DFT results

crystal; space group; system; method; calculated smallest direct gap [eV]; observed
cubic Sr2YAuO6; Fm-3m; on the lattice of Ba2YAuO6; DFT (LDA); 1.875; -
tetragonal PtS; P4_2/mmc; -2.4% biaxial strain in the (110) plane, other dimensions held; DFT-r2SCAN; 1.080; unstrained PtS (P42/mmc): optical gap 0.8 eV (300 K, direct)
tetragonal Li3NbO4; I4/mmm; -; evGW0@PBEsol; 3.224; -
monoclinic RhAlBr6; C2; on the lattice of RhAlCl6; HSE06+D3; 2.932; -
MgCdGa4O8; F-43m; on the lattice of MgCdIn4O8; DFT-r2SCAN; 1.805; -
hexagonal BiSeBr; P6_3mc; -; r²SCAN50; 3.828; BiSeBr (Pnma): smallest direct gap 1.54 eV (film, room-temperature photoluminescence peak)
hexagonal CaCdAsH; P6_3mc; +1.5% uniaxial strain along [11-20]; r²SCAN+D3(BJ); 1.600; -
double perovskite Ba2YSbO6; Fm-3m; -; B3PW91; 5.902; -
KTiF5; Immm; on the lattice of KZrF5; DFT (LDA); 4.260; -
tetragonal Zn3S2Te; I-4m2; +3.6% biaxial strain in the (001) plane, other dimensions held; r²SCANh; 2.034; -
rhombohedral ScGaCO; R-3m; on the lattice of ScAlCO; sX-LDA; 2.050; -
orthorhombic HfZr2TiO8; Imm2; -; HSE12; 4.867; -